DFT results

* monoclinic AgMgInTe3 (Cm): r²SCAN+rVV10 with independent particles and HSE06's gap, at long wavelengths long-wave birefringence by independent particles 0.038, long-wave refractive index by independent particles 2.71
* hexagonal Zr2CSb (P6_3/mmc), (10-10) face: DFT-r2SCAN surface energy 1.5 J/m²
* monoclinic Ti3NbC (C2/m), (10-2) face: DFT-r2SCAN work function 3.6 eV
* alpha-MoGe2, (102) face: DFT-r2SCAN surface energy 1.6 J/m²
* cubic PtGaGe (F-43m): DFT-r2SCAN net magnetic moment 0.0 μB per atom
* Tm3NiRhIn4 (P-6), (10-10) surface, another cut, no spin: r²SCAN+rVV10 surface energy 1.5 J/m²
* monoclinic Ba3Ge2P4 (P2_1/c): r²SCAN+rVV10 density 4.44 g/cm³, energy above competing phases 8 meV/atom, cohesive energy 4.15 eV/atom
* trirutile-type NiTa2O6: DFT-HSE06 theoretical least direct gap 4.51 eV
* Bi2In2Se5 (R3m): r²SCAN+rVV10 net magnetic moment 0.0 μB per atom
* orthorhombic La3ZnSi3 (Imm2): DFT-r2SCAN shear modulus 49 GPa, Young's modulus 119 GPa
* ZrRu2Au (P4/mmm): DFT-r2SCAN density 12.79 g/cm³, energy above competing phases 120 meV/atom, cohesive energy 5.73 eV/atom, states at Fermi level 0.85 per eV per atom
* tetragonal K2HgSnTe4 (I-42m): DFT-HSE06 theoretical least direct gap 1.58 eV, density 5.31 g/cm³, energy above competing phases -8 meV/atom
* tetragonal Zn2GeS4 (I-42m): r²SCAN's bands fitted to HSE06's (with spin-orbit coupling) band gap of the bands used, in HSE06 with spin-orbit coupling 3.59 eV
* moganite (SiO2): an optimally tuned hybrid theoretical band gap 10.2 eV [measured: SiO2 (phase not stated): band gap 8.95 eV]
* monoclinic Cu2AlS3 (Cc): DFT-HSE06 volume 19 Å³ per atom
* rhombohedral CrMn4Co10Ga5 (R-3m): DFT-r2SCAN density 8.72 g/cm³, energy above competing phases 16 meV/atom, cohesive energy 4.08 eV/atom, states at Fermi level 0.50 per eV per atom
* SiTe2 (I-42d), (110) surface: r²SCAN+rVV10 surface energy 0.5 J/m²
* tetragonal BaAg2Sn2 (I4/mmm), (102) face: DFT-r2SCAN work function 3.5 eV
* cubic Li2PdGe (F-43m): G0W0@r²SCAN lifetime of electrons at 2 eV by G0W0 4.2 fs, inelastic mean free path of electrons at 2 eV by G0W0 3.9 nm, inelastic mean free path of electrons at 5 eV by G0W0 1.5 nm, lifetime of holes at 2 eV by G0W0 5.8 fs, inelastic mean free path of holes at 2 eV by G0W0 3.2 nm
* monoclinic Fe3Ir8 (C2/m): DFT-r2SCAN formation energy -0.1 eV per atom
* Zn2SiO4-III (Pnma): DD-r²SCANH with spin-orbit coupling excess of the least direct gap over the band gap by DD-r2SCANH 0.00 eV
* NdCoGe (P4/nmm): DFT-r2SCAN formation energy -0.6 eV per atom
* Sm3Rh3Al (Cmcm): DFT-r2SCAN shear modulus 25 GPa, Young's modulus 70 GPa
* tetragonal V3W5 (P4/mmm): the Boltzmann equation for a metal (r²SCAN, scaled by Ziman's formula, with PBEsol's spin-orbit correction) phonon-limited resistivity at 77 K by Ziman's formula in r2SCAN, with any correction for spin-orbit coupling 0.63 μΩ cm
* monoclinic Sc6Bi5Te (C2/m): r²SCAN+rVV10 theoretical band gap 0.0 eV
* monoclinic Mg3Se2S (Cc): r²SCAN+rVV10 lattice thermal conductivity along a at 300 K by the Boltzmann equation in r2SCAN 13.11 W/(m K), lattice thermal conductivity along b at 300 K by the Boltzmann equation in r2SCAN 11.05 W/(m K), lattice thermal conductivity along c at 300 K by the Boltzmann equation in r2SCAN 12.92 W/(m K), free path beyond which half of the heat is carried at 300 K by the Boltzmann equation in r2SCAN 130.6 nm, mean lattice thermal conductivity with one isotope of each element at 300 K by the Boltzmann equation in r2SCAN 12.82 W/(m K), share of the heat-carrying phonons' scattering that is by four-phonon collisions at 300 K by the Boltzmann equation in r2SCAN 10.5 %
* β-Sr2SiO4: DFT-HSE06 theoretical least direct gap 6.37 eV, theoretical band gap with spin-orbit coupling 6.34 eV
* L21 Co2NbAl: DFT-r2SCAN largest atomic moment 1.20 μB, magnetisation 0.45 T, size of the spin polarisation at Fermi level 100 %, lead of parallel spins over the best other order 124 meV per magnetic atom [measured: ordered moment 0.67 μB (for Co), saturation moment per atom 0.3375 μB]
* Y4O4S3 (Cm): DFT-HSE06 volume 17 Å³ per atom
* orthorhombic Nb3Mo2Ru (Cmmm): DFT-r2SCAN phonon-limited resistivity at 300 K along the best direction in r2SCAN, with any correction for spin-orbit coupling 12.57 μΩ cm
* monoclinic Ag2ZrTe3 (C2/m): DFT-HSE06 volume 29 Å³ per atom
* MgGeO3 ilmenite, temperature: 300: HSE06+D3 lattice thermal conductivity along c at 300 K by the Boltzmann equation in HSE06 16.91 W/(m K)